Calculated properties

Calculations on zinc blende SiGe with PET-OMat-S (machine-learned potential) yield a theoretical Vickers hardness (H_v, empirical model) of 8.039 GPa, an aggregate compressional wave velocity V_P of 6.135 km s⁻¹, a v_t (polycrystal) of 3.739 km s⁻¹ and an elastic-constant Debye temperature T_D of 439.1 K.
With DFT-PBE, we obtain for TiGe2O6 in #5 (-3% isotropic strain within the (010) plane) a calculated smallest valence-to-conduction band gap at the same k-point of 4.166 eV.
With DFT-PBE, we obtain for Na2TaNbO6 in R3 (-0.5% uniaxial strain along [0001]) a lattice constant a of 5.551 angstrom, a lattice parameter c of 13.76 angstrom, a density ρ of 5.644 g/cm3, an average nearest-neighbour interatomic distance of 2.028 angstrom, a distance from oxygen to the closest atom in its first coordination shell of 1.919 angstrom and a longest O–neighbour distance in the first coordination sphere of 2.087 angstrom.
With PBE+U, we obtain for AuCoF3 in #167 a lattice constant a of 5.753 angstrom and a lattice parameter c of 13.99 angstrom.
Calculations on Sc2InGaO6 in #164 with DFT-PBEsol yield an electron effective mass of 0.29 mₑ.
Calculations on TiZrSi2 in #26 with MACE-MPA-0 (machine-learned potential) yield a G_Hill of 96.43 GPa and a modulus of elasticity (Hill average) of 238.4 GPa.
With PET-OMAD-S+D3(BJ) (machine-learned potential), we obtain for NaLiNb2O6 in #146 (-2% [0001] uniaxial strain) an average volume per atom of 11 Å³/atom.
With DFT-PBEsol, we obtain for Hf2TiO6 in #164 an electron effective mass of 1.85 mₑ.
Calculations on Ca2Fe2OS2F2 in #139 with vdW-DF-C09 yield a DOS near E_F (about ±0.2 eV) of 0.526 states/eV per atom, a spin polarisation in the vicinity of the Fermi level of -38.74 % and a max. atomic spin moment m_s of 2.841 Bohr magnetons.
With SCAN, we obtain for HfMoSe3Te in #156 a DOS near E_F (about ±0.2 eV) of 0.347 states/eV per atom.
With DFT-r2SCAN, we obtain for Si3As4 in P31c (-3.6% biaxial strain in the (0001) plane) (remark: without LO-TO splitting) a maximum zone-center phonon frequency (no LO-TO splitting) of 451 1/cm.
With PBE+U, we obtain for Cs3MnCo2F9 in P63/mmc a net spin moment of 0.0 μ_B/atom.
Calculations on alpha-stannous sulfide in #62 with GW (G0W0 from PBE) (remark: doubtful) yield a calculated smallest valence-to-conduction band gap at the same k-point of 1.211 eV. Experimentally, it has a smallest direct gap of 1.28 eV (orthorhombic puckered-layer (Pmcn), 300 K, polarized reflection/transmission).
Calculations on SrMnSi2 in #139 (at 4 GPa) with SCAN yield a calculated electronic band gap of 0.0 eV.
Calculations on double perovskite strontium magnesium tungstate in #87 with GLLB-SC yield a calculated smallest valence-to-conduction band gap at the same k-point of 5.080 eV. When it is measured, the optical gap is 3.6 eV (at room temperature, from the onset of optical absorption).
Calculations on BaZrO2I2 in #99 with HSE06@PBE yield a calculated smallest valence-to-conduction band gap at the same k-point of 3.127 eV.